Simulation summary

ordered Sn0.5Si0.5O2 in P222_1, No. 17
functional: PBEsol
aggregate shear-wave velocity VS: 2.276 km s⁻¹
θD^el: 288.8 K

ordered Ba0.25Ca0.75O in P6_3/mmc, No. 194
functional: CAM-B3LYP
theoretical E_gap: 6.6 eV

ordered CdS0.5Se0.5 in I4_1/amd, No. 141, under 2 GPa pressure
functional: optB88-vdW
lowest optical-branch frequency at the BZ center (negative for an imaginary mode): 33.21 cm-1

La3Zn2Ga in P4/mmm
functional: PBEsol
density of electronic states g(E) within roughly 0.2 eV on either side of the Fermi level: 1.038 states/eV per atom
polycrystalline shear modulus in the Voigt-Reuss-Hill approximation: 25.98 GPa
Hill-averaged Young's modulus: 67.08 GPa
C11: 73.21 GPa
C12: 42.58 GPa
C13: 43.74 GPa

BaAu3Ge in I4mm
functional: PBEsol
cell volume per atom: 23 Å^3/atom

rhombohedral LaAlO3 in R-3c, No. 167
functional: PET-OMAD-S (machine-learned potential)
κl,avg (300 K): 6.185 W m-1 K-1
lattice thermal conductivity perpendicular to the c axis at 300 K: 5.720 W m-1 K-1
c-axis component of the lattice thermal conductivity tensor at 300 K: 7.117 W m-1 K-1
orientation-averaged phonon thermal conductivity at 300 K for isotopically pure material: 6.190 W m-1 K-1
lab value: thermal conductivity = 0.32 W/(cm K) (single crystal, substrate at superconducting YBCO bolometer operating temperature), thermal conductivity = 9 W/(m K) (295 K)

lead telluride (PbTe) in P2_1/m, No. 11, under 1.5 GPa pressure
functional: PBEsol
lowest optical-branch frequency at the BZ center (negative for an imaginary mode): 23.61 cm-1

Sc6O in P-31m
functional: TPSS
enthalpy of formation: -0.9 eV per atom

BaCd2N2 in P-3m1
functional: PBEsol
cell volume per atom: 17 Å^3/atom

barium silver silicide (BaAg2Si2) in I4/mmm, No. 139, ε_biax = +2% in the (110) plane
functional: optB88-vdW
density of electronic states g(E) within roughly 0.2 eV on either side of the Fermi level: 0.370 states/eV per atom
strain energy: 6.297 meV atom⁻¹
average in-plane normal stress (+ tensile, − compressive): 2.265 GPa

MgGeAs2 in I-42d, at 1.5 GPa
functional: PBEsol
remark: without LO-TO splitting
highest Γ-point phonon frequency: 298 cm-1

YAuAgAl in Imm2
functional: PBEsol
density of electronic states g(E) within roughly 0.4 eV on either side of the Fermi level: 0.388 states/eV per atom